First-principles data

O3 Tl1 U1 (Pm-3m) | r²SCAN | E_form: -2.77 eV atom⁻¹
KLiF2 (P4/nmm) | r²SCAN | E_form: -3.04 eV atom⁻¹
ordered AuI1.5Cl0.5 (P-1) | r2SCAN+rVV10 | calculated bandgap: 0.35 eV
Fe1 Mo1 P1 (Pnma) | r²SCAN | E_form: -0.46 eV atom⁻¹
Na1 Sc1 Te2 (R-3m) | HSE06 | calculated bandgap: 1.46 eV; vs experiment: band gap = 1.2 eV (powder, optical absorption)
Bi1 F1 O4 S1 (C2/m) | r²SCAN | average volume per atom: 14.7 Å^3/atom
CsCl-type ruthenium aluminide | r²SCAN | bulk elastic modulus: 222 GPa; vs experiment: bulk modulus = 208 GPa (polycrystal, experimental column of Table 8)
Mo1 Ti2 Tl1 (P4/mmm) | r²SCAN | modulus of rigidity: 60 GPa | elastic modulus: 157 GPa
Cr1 O6 Sb1 Sr2 (C2/m) | a test of r2SCAN+U's magnetic order (no splitting calculated) (remark: not an altermagnet) | mean AM spin splitting at the HSE06 level: 0.000 eV
C-type promethium oxide | r²SCAN | average volume per atom: 16.8 Å^3/atom
Hf1 O4 V1 (C2/m) | HSE06 | E_form: -3.09 eV atom⁻¹
RbGe3As3 (Pnma) | r²SCAN | E_form: -0.26 eV atom⁻¹
(100)-oriented Ge1 Ni2 P1 surface (Pbcm), non-spin-polarized | r²SCAN | surface energy per unit area: 1.40 J/m²
Br3 Rb1 Sr1 (Cmcm) | r²SCAN | ρ: 3.68 g cm⁻³ | energy relative to competing phases: 6 meV atom⁻¹ | cohesive energy: 3.57 eV atom⁻¹
Br2 In1 Rb1 (R-3m) | AFQMC on cohesion (with the RPA's size correction) | atomisation energy per atom calculated with AFQMC: 2.94 eV atom⁻¹ | fraction of the cohesive energy due to electron correlation: 34 %
Ga1 O3 Sc1 (P63cm) | PBE0 | calculated minimum direct energy gap: 5.80 eV | ρ: 4.98 g cm⁻³
CaWO4 (I41/a) | evGW0 from r2SCAN | E_g^dir (evGW₀): 6.90 eV
As1 Cd1 Na1 (P4/nmm) | r2SCAN+rVV10 | modulus of rigidity: 20 GPa | elastic modulus: 51 GPa
(210)-oriented Cu1 La1 surface (Pnma) | r²SCAN | work function Φ: 3.01 eV
Ag2 Ba1 Mn1 O8 V2 (P-3) | r2SCAN+U | ρ: 5.43 g cm⁻³ | energy relative to competing phases: 8 meV atom⁻¹
V2WO6 (P42/mnm) | r²SCAN | E_form: -2.54 eV atom⁻¹
BaSb2O6 (barium antimonate) (P-31m) | AFQMC on cohesion (with the RPA's size correction) | atomisation energy per atom calculated with AFQMC: 4.72 eV atom⁻¹ | fraction of the cohesive energy due to electron correlation: 48 %
Cu7Ga (Fm-3m) | r²SCAN | modulus of rigidity: 55 GPa | elastic modulus: 147 GPa
Si3As4 (P-43m) | AFQMC on the volume (with the RPA's size correction) | auxiliary-field QMC bulk modulus B: 71.5 GPa | AFQMC atomic volume: 21.31 Å^3/atom | AFQMC volume correction: -1.3 %
LiNbO3-type FeInO3 | r2SCAN+U | E_form: -1.79 eV atom⁻¹
AlSbO4 (Cmmm) | AFQMC on cohesion (against r2SCAN) | change in cohesive energy on going from DFT to auxiliary-field QMC: 0.01 eV atom⁻¹
BaCaGe (Pnma) | HSE06 | calculated minimum direct energy gap: 0.67 eV
Au2 Y1 (I4/mmm) | the RPA on formation and cohesion (on r2SCAN's orbitals) | cohesive energy in the random-phase approximation: 4.50 eV atom⁻¹ | RPA-calculated E_form: -0.89 eV atom⁻¹; vs experiment: formation enthalpy = -253.8 kJ/mol (high-temperature direct synthesis calorimetry)
(104)-oriented Hf4 Tc1 Zn3 surface (P4/mmm) | r²SCAN | work function Φ: 4.33 eV
BaS3 (barium trisulfide) (P-421m) | r²SCAN | average volume per atom: 25.2 Å^3/atom; vs experiment: BaS3 (P21212): volume = 24.16 Å³/atom (diffraction)
Mg2 Ni7 (C2/m) | GGA-PBEsol | E_form: -0.09 eV atom⁻¹
PbSb2O6-type calcium metaantimonate (P-31m) | r²SCAN | E_form: -2.07 eV atom⁻¹